Task: estimate the vdW-DF result for NiAs-type BaO in P63/mmc (-1.6% uniaxial strain along [1-100]).
Answer: volume 21.6 Å³ per atom

Q: What does PET-OMAD-S+D3(BJ) (machine-learned potential) give for 21R-SiC in R3m (ε$_{biax}$ = +0.5% in the (11$\bar{2}$0) plane)?
A: The volume is 10.2 Å³ per atom.
In experiments on unstrained SiC (P3m1), the volume is 10.33 Å³/atom (diffraction).

Q: What does PBE give for tetragonal CuO in P4$_2$/mmc (-2% axial strain in the [100] direction)?
A: The volume is 11.1 Å³ per atom.
Measurements on unstrained CuO (C2/c) find a volume of 10.11 Å³/atom (diffraction).

Q: What does LDA give for olivine LiFePO$_4$ (remark: not the ground state)?
A: The volume is 9.7 Å³ per atom.
Measurements on it find a volume of 10.39 Å³/atom (293 K, diffraction).

Q: What does PBEsol give for cubic HfZrFeAl in F$\bar{4}$3m?
A: The volume is 16.4 Å³ per atom.

Q: What does PBE+D3(BJ) give for HfCl4 in P2/c?
A: The volume is 27.3 Å³ per atom.
In experiments on it, the volume is 27.35 Å³/atom (diffraction).

Q: What does MACE-MPA-0 (machine-learned potential) give for orthorhombic Zn$_3$WN$_4$ in Pmc2$_1$?
A: The volume is 12.9 Å³ per atom.

Task: estimate the r²SCAN result for trigonal Ca$_4$Nb$_2$O$_9$ in P$\bar{3}$m1.
Answer: volume 14.1 Å³ per atom

Q: What does r²SCAN give for rhombohedral Ru$_2$CoNi$_2$Si$_{10}$ in R3m?
A: The volume is 13.6 Å³ per atom.

Task: estimate the PBEsol result for Ta4Ru2C3N3 in P-62m (-3% biaxial strain in the (10-10) plane).
Answer: volume 10.1 Å³ per atom

Q: What does PBE give for orthorhombic CdSn$_2$CuO$_4$ in Imm2?
A: The volume is 18.3 Å³ per atom.

Q: What does PBEsol give for tetragonal Hf$_4$CN$_3$ in I4/mmm (at a pressure of 8 GPa)?
A: The volume is 11.2 Å³ per atom.

Q: What does PBE give for ilmenite NaBiO3 in R-3 (at 4.5 GPa)?
A: The volume is 14.1 Å³ per atom.
As measured, NaBiO3 (R-3) at ambient pressure has a volume of 14.30 Å³/atom (diffraction).

Q: What does PBEsol give for orthorhombic BaZrGe$_2$ in Pmn2$_1$ (+2% axial strain in the [010] direction)?
A: The volume is 24.3 Å³ per atom.

Task: estimate the rev-vdW-DF2 result for tetragonal Pb$_2$HfSnO$_6$ in I4mm.
Answer: volume 14.3 Å³ per atom

Task: estimate the PBE result for orthorhombic HfZrGe$_2$ in Cmmm (at a pressure of 5 GPa).
Answer: volume 18.4 Å³ per atom